LiSr3IrO6 in C2/c; r²SCAN; C46: -1.4 GPa
V2CSe in P63/mmc; r²SCAN; magnetization M: 0.00 μ_B/atom
Mo2CoNi in Pmm2; r²SCAN; bulk modulus B: 238 GPa
RbPaF6 in Cmme; r²SCAN+rVV10; heat of formation: -3.79 eV/atom
TaZr5Si4 in P4/m; r²SCAN; bulk modulus B: 150 GPa
NiAgIn4 in P4/mmm; r²SCAN; electric field gradient V_zz at In: -5.81 ×10²¹ V/m²; asymmetry parameter of the electric field gradient at In: 0.67; In quadrupolar coupling constant C_Q (absolute value): 109 MHz; max. NQR freq. (In): 17.4 MHz
Ti5C4N in Immm; r²SCAN; reflectance at 450 nm: 45 %; reflectance at 550 nm: 44 %; reflectance at 633 nm: 44 %; reflectance at 650 nm: 43 %
CrSb2 in C2/c; HSE06; computed band gap: 0.00 eV [observed: CrSb2 (Pnnm): band gap = 0.1 eV (single crystal, activated resistivity)]
Sn4Sc3Y2 in P21/c; r²SCAN; 5p-projected electron count per Sn site in the occupied bands: 3.2; Sn 5p-band center vs. E_F (occupied states): -2.23 eV
Ga2CuEu in Cmcm; r²SCAN; d_NN(Cu–Ga): 2.48 Å; d_NN(Eu–Cu): 3.11 Å
AlGaCuNb in Pmmm; r²SCAN; mean Bader charge on niobium atoms: 0.38 e; mean Bader charge on copper atoms: -0.66 e; mean Bader charge on gallium atoms: -0.56 e; mean Bader charge on aluminum atoms: 0.84 e
PaPtMnO6 in C2/c; r²SCAN; computed band gap: 0.52 eV
IrYAs in P-62m; r²SCAN; absorptive part of the interband relative permittivity at 3 eV: 15; absorptive part of the interband relative permittivity at 5 eV: 11
TaRhCu2 in I-4m2; r²SCAN; N(E_F): 0.51 per eV per atom
SrHgNiF6 in P-31c; r²SCAN+U; effective mass of holes in the a–b plane: 36 m0
Zn2Pd2CaSr in P-3m1; r²SCAN; ratio of absorption cross-section to particle volume for a small sphere suspended in water at wavelengths of 400 to 700 nm: 27 μm²/μm³; ratio of absorption cross-section to particle volume for a small sphere suspended in water at wavelengths of 700 to 1350 nm: 8.5 μm²/μm³